DFT results

Crystal & Symmetry & System & Theory & Remark & Result & measured \\
\hline
lithium aluminum disulfide(11$\bar{2}$0) surface & R3m, No. 160 & 3.8 Å film & DFT-PBE & - & electron affinity 2.91 eV & - \\
InGaTe$_{2}$ & R$\bar{3}$m, No. 166 & - & DFT-PBE & - & DOS near E$_{F}$ (about ±0.2 eV) 0.450 states/eV per atom; mean Fermi speed 8.093 10⁵ m/s & - \\
Pb$_{4}$Sn$_{2}$S$_{4}$TeSe & C2, No. 5 & - & DFT-PBEsol & - & V/N 26.7 Å3/atom & - \\
Ti$_{2}$Pt$_{2}$GeSi(11$\bar{2}$0) surface & R3m, No. 160 & 10.4 Å film & DFT-PBEsol & - & E$_{vac}$ − E$_{VBM}$ 4.31 eV & - \\
Ga$_{5}$PAs$_{2}$Sb$_{2}$ & Imm2, No. 44 & Pb$_{\mathrm{Ga}}$ center (next to 1 As and 3 Sb), 10% Pb & DFT-PBE & - & lattice parameter along the a axis 4.202 Å; cell length b 21.38 Å; length of lattice vector c 5.913 Å; average distance from the dopant site to its 4 nearest neighbors 2.885 Å; volumetric strain based on volume per atom 4.281 % & - \\
Zr2AlC MAX phase & P63/mmc & (11-20) surface, 4.9 Å film & DFT-PBEsol & - & DOS near E$_{F}$ (about ±0.2 eV) 0.780 states/eV per atom & - \\
Hf2ZrVN4 & Cmmm & - & DFT-HSE06 & - & calculated energy band gap 0.00 eV & - \\
Sc$_{4}$AlN$_{5}$(100) surface & C2/m, No. 12 & 9.0 Å film & DFT-PBEsol & - & specific surface energy 3.59 J/m^2 & - \\
PrFe$_{2}$GaSb(100) surface & I4mm, No. 107 & 8.2 Å film & DFT (LDA) & doubtful; 4f levels left out & calculated energy band gap 0.00 eV & - \\
antiferrodistortive strontium titanate & - & neutral Vac$_{\mathrm{O}}$ center (6-fold site), 40-atom cell, from the pure elements & DFT-PBEsol & - & E$_{form}$ 5.32 eV & - \\
YScPb & I4/mmm & (100) surface, 9.0 Å film & DFT-PBE & - & calculated energy band gap 0.00 eV & - \\
Ba$_{2}$LaAg$_{3}$O$_{7}$ & Pmmm, No. 47 & N$_{\mathrm{O}}$ center (site 1 of 4), 7.14% N & revPBE & - & DOS near E$_{F}$ (about ±0.4 eV) 0.388 states/eV per atom & - \\
boron nitride & P$\bar{6}$m2, No. 187 & - & DFT (LDA) & - & electron band mass 0.80 mₑ & - \\
Pd$_{2}$Ni$_{3}$(100) surface & C2/m, No. 12 & 11.2 Å film & DFT-r2SCAN & - & net magnetic moment μ 0.63 μB per atom & - \\
FeNiCl$_{4}$ & C2/m, No. 12 & - & rev-vdW-DF2 & - & V/N 20.0 Å3/atom & - \\
ScGaAlN$_{3}$ & Imm2, No. 44 & neutral Ga$_{\mathrm{Al}}$ center, 30-atom cell, from the pure elements & DFT-PBE & - & E$_{form}$ 2.26 eV & - \\
SnPtSSe3 & P3m1 & Br substituting for S, 1 in 4 & SevenNet-0 (machine-learned potential) & doubtful: it includes the strain energy of another functional's geometry & substitution energy E$_{sub}$ -0.56 eV & - \\
Sb$_{6}$SSe$_{2}$Te$_{6}$ & Cm, No. 8 & sheet, 2 layers & r²SCAN+D3(BJ) & doubtful & electron affinity 3.95 eV & - \\
magnesium silicide(110) surface & Fm$\bar{3}$m, No. 225 & 6.7 Å film & DFT-PBEsol & - & mean NN distance 2.701 Å; slab thickness between the outermost nuclei 4.656 Å; minimum interatomic distance 2.667 Å & - \\
KInS2 & R-3m & (11-20) surface, 3.9 Å film & HSE06@PBE & - & calculated energy band gap 3.57 eV & - \\
t-tellurium & - & - & DFT-HSE06 & - & calculated energy band gap 0.58 eV & band gap 0.33 eV \\
1T-TiS2 & P-3m1 & under +1.5% of biaxial strain in the (0001) plane & PBE+D3(BJ) & - & lattice parameter along the a axis 3.412 Å; length of lattice vector c 5.484 Å & unstrained TiS2 (1T, CdI2-type, P-3m1): a = 3.407, c = 5.695 Å \\
Cd$_{5}$S$_{2}$Se$_{2}$Te(100) surface & I$\bar{4}$m2, No. 119 & 6.5 Å film & DFT-PBEsol & - & E$_{vac}$ − E$_{VBM}$ 5.31 eV & - \\
Mg$_{2}$Zn$_{3}$S$_{5}$(11$\bar{2}$0) surface & R3m, No. 160 & 3.9 Å film & WC & - & E$_{vac}$ − E$_{VBM}$ 6.40 eV & - \\
Li2TaVO6 & R3 & - & PET-MAD-S 1.6 (machine-learned potential) & - & V/N 9.9 Å3/atom & - \\
rock-salt CsF & Fm-3m & - & DFT-HSE06 & - & calculated energy band gap 7.36 eV & band gap 9.9 eV \\
Fe2CoNi & P4/mmm & neutral Fe vacancy, 32-atom cell, from the pure elements & DFT-PBEsol & - & E$_{form}$ 1.15 eV & - \\
ZrTi$_{3}$Si$_{8}$ & Amm2, No. 38 & neutral Vac$_{\mathrm{Si}}$ center (next to 2 Si, 4 Ti and 2 Zr), 36-atom cell, from the pure elements & DFT-r2SCAN & doubtful: it includes the strain energy of another functional's geometry & E$_{form}$ 0.82 eV & - \\
Zn$_{3}$S$_{2}$Se & P3m1, No. 156 & - & DFT-PBE & - & calculated width of the largest electronic gap close to E$_{F}$ 1.345 eV; calculated E$_{gap}$ (HOMO-LUMO) 1.345 eV & - \\
CsPbICl$_{2}$ & P4/mmm, No. 123 & - & rSCAN & doubtful: it includes the strain energy of another functional's geometry & formation energy referenced to the Pm$\bar{3}$m phases of CsPbCl$_{3}$ and CsPbI$_{3}$ 15.19 meV/atom & - \\
MoP & P-6m2 & - & rev-vdW-DF2 & doubtful: it includes the strain energy of another functional's geometry & formation enthalpy -0.68 eV per atom & - \\
6R-TaS2 & R3m & Se substituting for S (site 4 of 4), 1 in 16 & DFT-r2SCAN & - & DOS near E$_{F}$ (about ±0.4 eV) 0.462 states/eV per atom & - \\